First-principles data

ordered Sn0.5Ge0.25Si0.25 (#115), at p = 4.5 GPa by GGA-PBEsol → V/N 26 A^3/atom
ScSbI6 (#146) by PBE+D3(BJ) → V/N 39 A^3/atom
InGa5N6 (#8), +1% uniaxial strain parallel to [100] by GFN1-xTB (tight binding) → V/N 14 A^3/atom
CdGeAs2 (#39), biaxial ε∥ = +0.8%, (100) plane by r²SCAN → V/N 26 A^3/atom
Pt8Bi2Te (#123), at p = 1.5 GPa by PET-OMAD-S (machine-learned potential) → V/N 18 A^3/atom
ZrCuHg2 (#216), biaxial ε∥ = +2%, (001) plane by r²SCAN → V/N 19 A^3/atom [measured: unstrained ZrCuHg2 (F-43m): volume = 21.07 Å³/atom (diffraction)]
Sr2MnFeO6 (#225), at p = 2.5 GPa by GGA-PBE → V/N 11 A^3/atom
HfNb5N6 (#187) by GGA-PBE → V/N 11 A^3/atom
ordered Mg0.5Zn0.5O (#115) by r²SCAN → V/N 12 A^3/atom
wurtzite ZnSe (P63mc), at 2 GPa by GGA-PBEsol → V/N 22 A^3/atom [measured: ZnSe (P63mc) at ambient pressure: volume = 22.39 Å³/atom (diffraction)]
cinnabar-type HgO by PBE+D3(BJ) → V/N 17 A^3/atom [measured: HgO (Imm2): volume = 16.13 Å³/atom (diffraction)]
gamma-CuTi-type TiAg by GGA-PBEsol → V/N 17 A^3/atom [measured: TiAg (P4/mmm): volume = 17.17 Å³/atom (diffraction)]
MoP (#194), -3% uniaxial strain parallel to [1-100] by r²SCAN → V/N 14 A^3/atom [measured: unstrained MoP (P-6m2): volume = 14.35 Å³/atom (diffraction)]
cubic ZrO2 by GGA-PBE → V/N 11 A^3/atom [measured: volume = 10.99 Å³/atom (diffraction)]
ZrTi3Si3Ge (#6) by GGA-PBE → V/N 16 A^3/atom
Li2Br3 (#167), at p = 2 GPa by GGA-PBEsol → V/N 21 A^3/atom
TiMnSi2 (#4), +0.5% uniaxial strain parallel to [001] by GGA-PBEsol → V/N 13 A^3/atom
Sn2Ge5Si5 (#156), +2% uniaxial strain parallel to [11-20] by GFN1-xTB (tight binding) → V/N 25 A^3/atom
Hg3CdS2Te2 (#123), at p = 6 GPa by LDA → V/N 22 A^3/atom
Hf2NP (#166) by GGA-PBE → V/N 15 A^3/atom
Ta2NbCN2 (#38) by GGA-PBE → V/N 12 A^3/atom
AuBiBr4 (Cmmm) by PBE+D3(BJ) → V/N 33 A^3/atom
AlGaAsP (#25), biaxial ε∥ = -1.2%, (010) plane by GGA-PBE → V/N 22 A^3/atom
GeFCl (#129) by LDA → V/N 16 A^3/atom